Computed values

Crystal & Space group & System & observed & Theory & Remark & Result \\
\hline
trigonal AgAuPt$_4$ & No. 156 & - & - & r2SCAN meta-GGA & - & average volume per atom 15.9 Å3/atom \\
Hf4Si5Se & Cmcm & - & - & r2SCAN meta-GGA & - & ρ 9.08 g/cc; ΔE vs. competing phases 14 meV atom⁻¹; cohesive energy 5.96 eV/atom; total density of states (TDOS) at E$_F$ 0.26 per eV per atom \\
trigonal Al$_2$Au$_5$Mg$_2$PdZn$_2$ & No. 164 & - & - & r2SCAN meta-GGA & - & ρ 11.49 g/cc; ΔE vs. competing phases 50 meV atom⁻¹; cohesive energy 3.35 eV/atom; total density of states (TDOS) at E$_F$ 0.24 per eV per atom \\
orthorhombic CdF$_{16}$Mg$_3$V$_4$ & No. 44 & - & - & r2SCAN+U & - & calculated E$_{gap}$ 1.93 eV \\
rhombohedral Mg$_4$O$_{65}$Te$_{30}$Tl & No. 146 & ISPIN = 1 & - & r2SCAN meta-GGA & - & ΔH$_f$ -1.22 eV/atom \\
rhombohedral C$_2$V$_3$ & No. 167 & - & - & DFT (PBEsol) & - & ρ 5.88 g/cc; ΔE vs. competing phases 38 meV atom⁻¹; total density of states (TDOS) at E$_F$ 0.74 per eV per atom \\
V32N3 & P2/m & - & - & r2SCAN meta-GGA & - & net magnetic moment μ 0.00 μB/atom \\
V2WRe4Al & I4/mmm & (314) surface & - & r2SCAN meta-GGA & - & surface formation energy 3.54 J m⁻² \\
forsterite (Mg$_2$O$_4$Si) & - & - & bulk modulus 129 GPa (olivine, 298 K) & r2SCAN meta-GGA & - & bulk modulus K 132 GPa \\
orthorhombic AlGa$_4$N$_5$ & No. 36 & - & - & the study of doping limits (r2SCAN+rVV10, against HSE06's band edges) & - & p-type Fermi-level pinning energy above the valence-band maximum 0.19 eV; n-type pinning energy below the CBM -0.90 eV \\
hexagonal Ir$_3$Sc$_5$(0001) slab & No. 193 & - & - & r2SCAN meta-GGA & on (0001), C next to Sc, H to Ir and Sc & ΔE‡_diss from CH$_4$(g) (r²SCAN) 0.50 eV; CH$_4$ dissociation barrier relative to the adsorbed molecule at the r2SCAN level 0.75 eV; E$_{TS}$(CH$_4$ dissociation, r²SCAN) 0.50 eV \\
monoclinic Nb$_9$Pd$_9$Rh$_{26}$ & No. 8 & - & - & DFT (PBEsol) & - & net magnetic moment μ 0.00 μB/atom \\
orthorhombic AlClO & No. 59 & - & formation enthalpy -794.8 kJ/mol (powder, 298 K, solution calorimetry) & r2SCAN+rVV10 & - & ΔH$_f$ -2.69 eV/atom \\
rhombohedral K$_3$Mo$_4$O$_{12}$ & No. 148 & - & - & r2SCAN+U & - & shear modulus G 17 GPa; modulus of elasticity 42 GPa \\
BiVMoO7 & P21 & - & - & HSE06 hybrid DFT & - & calculated E$_g$ (direct) 2.84 eV; calculated E$_g$ (with SOC) 2.37 eV \\
cubic AlCo$_6$Ti(110) slab & No. 225 & - & - & r2SCAN meta-GGA & - & surface formation energy 2.53 J m⁻² \\
Ti2Pt2PbSn & P-4m2 & - & - & HSE06 hybrid DFT & - & calculated E$_{gap}$ 1.20 eV \\
tetragonal Bi$_2$La$_4$O & No. 139 & - & - & r2SCAN+rVV10 & - & maximum local magnetic moment 0.28 μ_B; μ$_{0M}$ 0.17 T \\
rhombohedral C$_{16}$Hf$_{16}$Sb$_8$Ta$_4$Tl & No. 160 & - & - & r2SCAN+rVV10 & - & ρ 10.71 g/cc; ΔE vs. competing phases 37 meV atom⁻¹; cohesive energy 7.26 eV/atom; total density of states (TDOS) at E$_F$ 0.30 per eV per atom \\
tetragonal Ba$_2$FeO$_6$Ta & No. 123 & ion: H, by: interstitial, directions: 1 & - & a search for hops corrected in HSE06 (with a learned potential, which alone relaxed some or all structures) & - & HSE06 migration barrier of interstitial H along the lowest-energy path 0.28 eV \\
cubic MgN$_8$Ti$_6$ & No. 225 & - & - & r2SCAN meta-GGA & - & average volume per atom 9.8 Å3/atom \\
Mg3Al2Si3O12 & Ia-3d & gap: HSE06, wavelength: 589, thickness: 500 & - & r2SCAN with independent particles and HSE06's gap, at 589 nm & - & refractive index n at 589 nm (below the direct band gap) 1.69; birefringence at 589 nm (if below the direct band gap) 0.000 \\
monoclinic Ga$_2$GeO$_5$ & No. 15 & - & - & r2SCAN meta-GGA & - & ΔH$_f$ -1.94 eV/atom \\
tetragonal CuO$_6$RuSr$_2$ & No. 127 & - & - & r2SCAN meta-GGA & - & energy gain of the FM state over the most stable alternative spin configuration -23.2 meV per magnetic atom \\